DFT results

orthorhombic Mg2SnGeN4 in No. 31 by evGW0 from r2SCAN → smallest direct gap from eigenvalue self-consistent GW0 3.28 eV
orthorhombic indium monosulfide by HSE06 → computed minimum direct band gap 2.45 eV, computed E_gap with SO coupling 1.88 eV [expt.: smallest direct gap 2.58 eV (orthorhombic, single crystal, 10 K, optical absorption), band gap 1.9 eV (orthorhombic)]
orthorhombic strontium copper scandium selenide SrCuScSe3 in No. 63 by r2SCAN → magnetic moment per atom 0.00 μB per atom
Sb8Te3 in R-3m by rev-vdW-DF2 → cell volume per atom 31.9 Å³/atom
rhombohedral intermetallic AuInBi in No. 166 by r2SCAN+rVV10 → magnetic moment per atom 0.00 μB per atom
rhombohedral NbSeF9 in No. 146 by r2SCAN+rVV10 → modulus of elasticity in shear 8 GPa, Young's modulus E 21 GPa
orthorhombic BiBr2F in No. 71 by r2SCAN+rVV10 → cell volume per atom 29.5 Å³/atom
tetragonal potassium tantalum oxide K4Ta3O10 in No. 139, neutral vacant oxygen site, O-rich by r2SCAN → formation energy E_f -0.41 eV
Y2MoO6 in C2/c by r2SCAN → r2SCAN electronic dielectric constant 4.37
AlTi3N4 in Pm-3m by r2SCAN → density 5.07 g cm⁻³, E_hull (compound itself excluded from the hull) 169 meV atom⁻¹, crystal binding energy relative to isolated atoms 6.30 eV/atom, DOS(E_F) 0.37 per eV per atom
wurtz-stannite Ag2CdGeS4 by r2SCAN → modulus of elasticity in shear 16 GPa, Young's modulus E 43 GPa
monoclinic ordered Sc0.25Ga0.75N in No. 8 by r2SCAN → modulus of elasticity in shear 80 GPa, Young's modulus E 208 GPa
orthorhombic strontium rhodium boride Sr2Rh5B4 in No. 69 by r2SCAN → density 7.76 g cm⁻³, E_hull (compound itself excluded from the hull) 1 meV atom⁻¹, crystal binding energy relative to isolated atoms 5.69 eV/atom, DOS(E_F) 0.41 per eV per atom
orthorhombic lead copper oxide PbCu3O6 in No. 65 by r2SCAN → bulk modulus B 176 GPa
Pu11Ru4Sn9 in Cmmm by r2SCAN → formation energy from the elements -0.52 eV/atom
orthorhombic strontium magnesium oxide Sr3Mg2O5 in No. 71 by r2SCAN → cell volume per atom 14.6 Å³/atom
monoclinic indium ruthenium vanadium oxide In7RuV8O32 in No. 12 by HSE06 → formation energy from the elements -2.08 eV/atom
tetragonal intermetallic YPt2Al2(001) surface in No. 129, sites: 2 by RPA, on RPBE's structures → ΔE_ads of CO at the RPA level -1.21 eV
rhombohedral scandium boride Sc2B in No. 166 by r2SCAN → density 2.80 g cm⁻³, crystal binding energy relative to isolated atoms 4.85 eV/atom, DOS(E_F) 0.559 per eV per atom
tetragonal copper titanium telluride Cu4TiTe4(101) surface in No. 121 by r2SCAN → γ_surf 0.45 J/m²
BaPd2Zn2 in I4/mmm, (001) surface by RPBE → adsorption energy of intact O2 (RPBE) -3.16 eV
triclinic Hf7Ta(P2O7)8 in No. 1 by r2SCAN → formation energy from the elements -2.84 eV/atom
trigonal calcium copper tin sulfide Ca7Cu16SnS16(0001) surface in No. 164 by r2SCAN → γ_surf 0.41 J/m²
rhombohedral Cu24Ta8OSe31 in No. 160 by r2SCANh → computed E_gap with SO coupling 2.33 eV, density 6.17 g cm⁻³, E_hull (compound itself excluded from the hull) 24 meV atom⁻¹